Simulation summary

| Crystal | Space group | Case | Theory | Remark | Result | experiment |
|---|---|---|---|---|---|---|
| VB | Pnma | - | PET-MAD-S 1.6 (machine-learned potential) | - | mean atomic volume 9.0 Å^3/atom | VB (Cmcm): volume 9.16 Å³/atom (295 K, diffraction) |
| LaCuHg2 | Cmcm | - | HSE06 | - | density of states N(E) averaged over approximately EF ± 0.4 eV 0.539 states/eV per atom | - |
| monoclinic intermetallic Ti2Rh | C2/m, #12 | - | r2SCAN+SOC | - | density of states N(E) averaged over approximately EF ± 0.4 eV 0.930 states/eV per atom | - |
| Ni2Au | P-3m1 | - | RPA@PBEsol | doubtful: it includes the strain energy of another functional's geometry | formation energy 0.16 eV/atom | - |
| orthorhombic intermetallic W2Co5Ir5 | Pmmm, #47 | m/n superlattice, m = 1, n = 1 | LDA | doubtful: it includes the strain energy of another functional's geometry | formation energy -0.14 eV/atom | - |
| Sr2La2CoRh | Amm2 | 1 + 1 superlattice | SevenNet-l3i5 (machine-learned potential) | - | formation energy -0.29 eV/atom | - |
| Cs6TeSe5 | P31m | - | PET-OMat-S+D3(BJ) (machine-learned potential) | - | mean atomic volume 45.2 Å^3/atom | - |
| hexagonal intermetallic Ti2MgZnGa2 | P-6m2, #187 | m/n superlattice, m = 1, n = 1 | PBEsol | - | mean atomic volume 15.7 Å^3/atom | - |
| tetragonal platinum silicide (Pt2Si) | I4/mmm, #139 | - | r²SCAN | - | polycrystalline shear wave velocity 2.161 km s⁻¹; Debye temperature derived from elastic moduli 290.8 K | - |
| rhombohedral intermetallic Nb3TaTiMo2 | R3m, #160 | m/n superlattice, m = 1, n = 1 | LDA | - | calculated VBM–CBM gap 0.00 eV | - |
| orthorhombic AuCuGaGeLa | Imm2, #44 | m/n superlattice, m = 1, n = 1 | PBEsol | - | formation energy -0.61 eV/atom | - |
| cubic perovskite AlO3Y | - | - | rSCAN | - | hole eff. mass (directional harmonic avg.) 0.755 mₑ; median energy of optical transitions 9.122 eV | - |
| trigonal indium gallium arsenide (InGaAs2) | P3m1, #156 | m/n superlattice, m = 1, n = 1 | r²SCAN | doubtful: the gap is so narrow that the bands may be crossed or inverted | calculated VBM–CBM gap 0.05 eV | Ga0.5In0.5As (alloy, F-43m): band gap 0.72 eV (polycrystal, 300 K, direct, n = 5e16 to 2.5e18 cm-3, photoconductivity) |
| Pb3SnO | Pm-3m | - | SevenNet-0 (machine-learned potential) | - | mean atomic volume 27.3 Å^3/atom | - |
| Mg4Ta2Pd3Pt3 | P4/mmm | 1 + 1 superlattice | HSE06 | - | density of states N(E) averaged over approximately EF ± 0.4 eV 0.346 states/eV per atom | - |
| Ta2Zr2In2AlGa | P4mm | 1 + 1 superlattice | HSE06 | - | K0 128 GPa | - |
| orthorhombic zirconium niobium molybdenum germanide (ZrNbMo2Ge2) | Pmn21, #31 | - | r²SCAN | - | formation energy -0.48 eV/atom | - |
| orthorhombic intermetallic WRh2Ni | Amm2, #38 | - | AM05 | doubtful: it includes the strain energy of another functional's geometry | formation energy -0.21 eV/atom | - |
| Ni3Pd3Sn2 | Pmm2 | 1 + 1 superlattice | MACE-MPA-0 (machine-learned potential) | - | formation energy -0.28 eV/atom | - |
| monoclinic intermetallic Ir3NiAu | P2/m, #10 | m/n superlattice, m = 1, n = 1 | r²SCAN | - | mean atomic volume 14.3 Å^3/atom | - |
| orthorhombic intermetallic Pt2Pd2Fe3Co3 | Pmm2, #25 | m/n superlattice, m = 1, n = 1 | EAM (force field) | - | Hill shear modulus 47.58 GPa; VRH-averaged elastic modulus E 131.7 GPa; Voigt-Reuss-Hill Poisson ratio ν_VRH 0.384; polycrystalline longitudinal elastic wave velocity vl 4.503 km s⁻¹; polycrystalline shear wave velocity 1.956 km s⁻¹; Debye temperature derived from elastic moduli 282.3 K | - |
| tetragonal AsIn2Sb | P4/mmm, #123 | m/n superlattice, m = 1, n = 1 | PBEsol | - | mean atomic volume 25.2 Å^3/atom | - |
| calcium indium sulfide (Ca2In2S5) | - | atomically thin sheet, bilayer, 0° twist, S over deeper-lying S | rVV10 | - | ionization potential 5.79 eV | - |
| cubic intermetallic Fe6AlCd | Pm-3, #200 | m/n superlattice, m = 1, n = 1 | r²SCAN | - | density of states N(E) averaged over approximately EF ± 0.4 eV 0.713 states/eV per atom; spin polarization near EF -52.14 %; largest local spin magnetic moment μ_spin 2.790 Bohr magnetons | - |